| crystal | space group | case | measured | theory | remark | result |
|---|---|---|---|---|---|---|
| GeO4Sn | Cmmm | (010) face, 6.6 Å thick film | - | PBEsol | - | calculated band gap Eg 1.22 eV |
| α-Al | - | (001) face, 4.0 Å thick film | Al (Fm-3m): mean surface energy 0.98 J/m² (crystal-vapor) | SCAN | - | surface energy σ 1.11 J/m² |
| CuPt-ordered GaInSb2 | - | Zn at the In position (ZnIn), biaxial ε∥ = -1.5% in (0001) ({111} in cubic indices), 14.3% Zn | - | LDA | - | calculated energy gap between occupied and unoccupied states 0.000 eV |
| CaMgO4 | P2_1/c | - | - | PBEsol | - | lattice constant a 5.110 Å; lattice parameter b 5.020 Å; lattice parameter c 5.170 Å |
| AuLa | Cmcm | (010) face, 17.0 Å thick film | - | PBEsol | - | work function 2.73 eV |
| MgO2Zn | P-4m2 | - | Mg0.5Zn0.5O (alloy): band gap 4.5 eV (film) | r2SCANh | - | calculated widest band gap in the vicinity of the Fermi level 3.288 eV; calculated energy gap between occupied and unoccupied states 3.288 eV |
| N2SZr2 | P6_3/mmc | neutral S vacancy defect (VS), supercell size: 40 atoms | N2SZr2 (P63/mmc): optical gap 2.9 eV (film, nanostructure, 99 nm, ellipsometry) | B3LYP | - | calculated widest band gap in the vicinity of the Fermi level 1.078 eV; calculated energy gap between occupied and unoccupied states 0.904 eV |
| Al4CuTi | I4/mmm | Au at the Cu position (AuCu), 1 in every 4 substituted | - | LDA | doubtful: it includes the strain energy of another functional's geometry | substitution energy -0.72 eV |
| AlGa2P3 | I-4m2 | - | - | r2SCAN | - | static k value 10.7 |
| Hf3N8Nb5 | Pmm2 | neutral Nb vacancy defect (VNb) (site 3 of 4), 32-atom simulation cell, with respect to the elemental phases | - | PBEsol | - | E_f 2.13 eV |
| LiSbSe2 | I4_1/amd | - | - | HSE06 | - | calculated band gap Eg 0.00 eV |
| B2 CsI | - | (110) face, 12.7 Å thick film | - | PBEsol | - | surface energy σ 0.13 J/m² |
| Cu2S2Se2W | Cmm2 | ultrathin sheet, 2-layer-thick film | - | HSE06 | doubtful | electron affinity 4.28 eV |
| 4H-Cu | P63/mmc | - | - | PBEsol | - | lattice constant a 2.517 Å; lattice parameter c 8.278 Å |
| O2Zr | P4_2/nmc | (100) face, 10.8 Å thick film | O2Zr (phase not stated): electron affinity 2.4 eV | r2SCAN | - | electron affinity 2.06 eV |
| TaNbW2S8 | Pmm2 | Bi substituting for S (next to 1 Ta and 2 W), 6.25% Bi | - | r2SCAN | - | density of states within about 0.4 eV of the Fermi energy 0.355 states/eV per atom |
| C2GeSi2Sn | P3m1 | - | - | PBE | - | density of states within about 0.4 eV of the Fermi energy 0.120 states/eV per atom |
| HfZrSi2O8 | I-4m2 | neutral Hf-on-Si antisite (site 2 of 2), 36-atom cell, from the pure elements | - | SevenNet-0 (machine-learned potential) | - | E_f 0.94 eV |
| HfTe2 | P-3m1 | sheet, 3 layers | - | r2SCAN | - | calculated band gap Eg 0.00 eV |
| S2W | P6_3/mmc | Ga at the W position (GaW), 12.5% Ga doping | - | PBEsol | doubtful | M_tot per cell 0.000 μB; highest spin magnetic moment among all atomic sites 0.000 μB |
| F6NaRbTi | F-43m | (110) face, 9.0 Å thick film | - | PBEsol | - | ionization energy 8.31 eV |
| Li3PS2Se2 | Fmm2 | neutral Se-on-S antisite, 32-atom cell, from the pure elements | - | rev-vdW-DF2 | doubtful: it includes the strain energy of another functional's geometry | E_f 0.56 eV |
| GaK3O3 | C2/m | Ba at the K position (BaK) (6-fold site), 1 in every 12 substituted | - | PET-OMat-S+D3(BJ) (machine-learned potential) | - | substitution energy -0.34 eV |
| Au2ClBr | I41md | neutral Cl-on-Br antisite, under -2.4% of biaxial strain in the (001) plane, 32-atom cell, from the pure elements | - | PBEsol+D3(BJ) | doubtful: it includes the strain energy of another functional's geometry | E_f 0.06 eV |